Computed values

r2SCAN meta-GGA gives WO3 [Pm-3m] a volume of 13.7 Å³/atom. As measured, WO3 (P21/c) has a volume of 13.22 Å³/atom (diffraction).

DFT (PBE) gives orthorhombic ordered Ge0.5Si2Sn0.5C2 [Imm2, No. 44] (under biaxial strain of -1% in the (001) plane) a volume of 12.9 Å³/atom.

DFT (PBEsol) gives triclinic NaH2As3O9 [P-1, No. 2] (under biaxial strain of +1% in the (001) plane) a volume of 11.9 Å³/atom. In the lab, unstrained NaH2As3O9 (P-1) shows a volume of 11.56 Å³/atom (diffraction).

DFT (PBEsol) predicts that cubic hafnium(IV) nitride (Hf3N4) [I-43d, No. 220] has a volume of 15.1 Å³/atom.

DFT (PBE) predicts that rhombohedral ordered In0.5Ga0.5N [R3m, No. 160] has a volume of 13.9 Å³/atom.

DFT (PBEsol) predicts that HfZrSiGeO8 [Imm2] has a volume of 10.6 Å³/atom.

PBE+U gives monoclinic Cr2Li4Na2O7 [C2, No. 5] a volume of 9.9 Å³/atom.

PET-OMAD-S (machine-learned potential) predicts that α-sodium aluminum hydride (under biaxial strain of -4.5% in the (001) plane) has a volume of 10.4 Å³/atom. When unstrained NaAlH4 (I41/a) is measured, the volume is 11.92 Å³/atom (diffraction).

DFT (PBEsol) gives orthorhombic silicon carbide (SiC) [Amm2, No. 38] (under biaxial strain of +1% in the (001) plane) a volume of 11.0 Å³/atom. Experimentally, unstrained SiC (R3m) has a volume of 10.35 Å³/atom (diffraction).

r2SCAN meta-GGA predicts that PdNi3Si4 [Pm] has a volume of 12.7 Å³/atom.

PET-OMat-S (machine-learned potential) predicts that trigonal TaTiN2 [P-3m1, No. 164] has a volume of 10.5 Å³/atom.

DFT (PBEsol) gives L12 Pt3Ag [Pm-3m] (+1.5% biaxial strain in the (110) plane) a volume of 15.5 Å³/atom. In experiments on unstrained Pt3Ag (Pm-3m), the volume is 14.83 Å³/atom (diffraction).

GFN1-xTB (tight binding) gives rhombohedral ordered Si0.5Ge0.5 [R3m, No. 160] (under biaxial strain of -0.5% in the (0001) plane) a volume of 22.9 Å³/atom.

DFT (PBE) gives orthorhombic ordered GaP0.25As0.75 [Amm2, No. 38] (+3.6% [100] uniaxial strain) a volume of 23.4 Å³/atom.

DFT (PBE) predicts that orthorhombic NbW2HfC4 [Pmm2, No. 25] has a volume of 11.4 Å³/atom.

PBE+D3(BJ) predicts that cubic tantalum ditelluride (TaTe2) [Pa-3, No. 205] has a volume of 26.1 Å³/atom. Measurements on TaTe2 (C2/m) find a volume of 26.32 Å³/atom (diffraction).

PET-OMat-S (machine-learned potential) gives tetragonal ordered KTa0.5Nb0.5O3 [P4/mmm, No. 123] a volume of 13.2 Å³/atom.

MEAM (force field) predicts that Fe2CoNi2 [I4mm] (-1.2% uniaxial strain along [001]) has a volume of 11.3 Å³/atom.

PBE+U gives Cu2NiCrF7 [Imma] a volume of 12.5 Å³/atom.

DFT (PBE) predicts that tetragonal PtFe4 [I4/mmm, No. 139] has a volume of 12.7 Å³/atom.

DFT-LDA gives Ge2As2Te5 [P-3m1] (at 2 GPa) a volume of 25.5 Å³/atom.

DFT (PBEsol) predicts that CoAg [P-6m2] (spins alternating (10-11) planes) has a volume of 13.7 Å³/atom.

DFT-LDA predicts that tetragonal AuCdSb [P4/nmm, No. 129] (under 4 GPa) has a volume of 22.7 Å³/atom.

DFT (PBEsol) gives orthorhombic Zr2PbCaO6 [Amm2, No. 38] a volume of 13.7 Å³/atom.

PET-OMAD-S+D3(BJ) (machine-learned potential) gives alpha-quartz SiO2 [P3221] (+1.2% biaxial strain in the (0001) plane) a volume of 12.6 Å³/atom. In the lab, unstrained SiO2 (P3221) shows a volume of 13.03 Å³/atom (diffraction).

rigid-ion Morse (force field) gives B3 zinc(II) oxide a volume of 11.7 Å³/atom. In experiments on ZnO (P63mc), the volume is 11.90 Å³/atom (293 K, diffraction).

DFT (PBE) predicts that rock-salt ZrC [Fm-3m] has a volume of 13.1 Å³/atom. Measurements on it find a volume of 12.98 Å³/atom (298 K, diffraction).

MACE-MPA-0 (machine-learned potential) predicts that cubic ordered Sr0.5Ca0.5HfO3 [Fm-3m, No. 225] has a volume of 14.0 Å³/atom.

DFT (PBE) predicts that cubic Mn12LaBe [Fm-3c, No. 226] has a volume of 12.3 Å³/atom.

SevenNet-0 (machine-learned potential) predicts that rhombohedral ZrFe2BaO6 [R3, No. 146] has a volume of 12.9 Å³/atom.

DFT-LDA gives BaMg14Ga [Amm2] (+0.5% biaxial strain in the (010) plane) a volume of 23.3 Å³/atom.

rev-vdW-DF2 predicts that hexagonal ordered W0.5Mo0.5Te2 [P-6m2, No. 187] (under biaxial strain of -0.5% in the (0001) plane) has a volume of 25.2 Å³/atom.